* β-BiPd: MACE-MPA-0 (machine-learned potential) formation energy -0.32 eV atom⁻¹
* BiSb3Se3Te3, freestanding sheet, ΔL/L_0 = +3% along the in-plane direction orthogonal to a shortest lattice vector, other dimensions clamped: HSE06@PBE (remark: doubtful) E_vac − E_CBM 4.67 eV
* CSi3O8 (C2/m): DFT (r2SCAN) hole conductivity effective mass (directional harmonic mean) 1.475 m_e
* ZnIn6GeN8 (P3m1), +1.12% shear strain between [1-100] and [0001]: SevenNet-0 (machine-learned potential) E(ε) − E(0) 0.272 meV/atom, τ 0.516 GPa
* Sr2HfZrO6 (P4/mmm): GW (G0W0 from PBE) calculated bandgap energy 5.03 eV
* WSe2, freestanding sheet, ΔL/L_0 = +6% along the in-plane direction orthogonal to a shortest lattice vector, other dimensions clamped: hybrid DFT (HSE06) workfunction 5.08 eV
* LiAgCl2 (R-3m), +0.8% uniaxial strain along [1-100]: DFT (PBEsol) strain averaged over the two transverse directions -0.286 %
* MgAu4S6 (R-3m): PET-MAD-S 1.6 (machine-learned potential) formation energy -0.28 eV atom⁻¹
* HfZrO4, sheet, +1% uniaxial strain in its plane, at right angles to a shortest lattice vector: DFT (PBEsol) E_vac − E_VBM 7.86 eV
* MgCdGa4O8 (F-43m), -1% equibiaxial strain in (001): DFT (PBE) calculated minimum direct band gap 2.171 eV
* BiFeO3 (R3m): DFT (PBEsol) (remark: doubtful) formation energy -1.24 eV atom⁻¹
* ZrTiO4 (I-4m2), +0.8% equibiaxial strain in (001): DFT (PBE) calculated minimum direct band gap 2.431 eV [lab value: unstrained ZrTiO4 (alloy, Pbcn): band gap 3.65 eV (diffuse reflectance at room temperature)]
* GeSi2 (Imm2), +0.8% equibiaxial strain in (001): PET-OMAD-S (machine-learned potential) lowest zone-center optical phonon frequency (negative if imaginary) 98.17 cm^-1
* WTaS4 (P-6m2): DFT (r2SCAN) (remark: doubtful: it includes the strain energy of another functional's geometry) formation energy -1.03 eV atom⁻¹
* monoclinic ZrO2, -2% equibiaxial strain in (001): DFT (PBEsol) effective mass of electrons 1.48 m_e
* CoPt2PdSi4 (Pm): PET-OMat-S (machine-learned potential) shear modulus (VRH average) 72.01 GPa, VRH-averaged elastic modulus E 189.4 GPa, VRH Poisson's ratio 0.315, longitudinal wave speed c_L in a polycrystal 5.253 km s⁻¹, transverse wave speed c_T in a polycrystalline solid 2.728 km s⁻¹, θ_D from the mean sound velocity 374.3 K